First-principles data

B2 IrSc by PBEsol => average volume per atom 16.2 Å^3/atom [measured: volume 16.48 Å³/atom (diffraction)]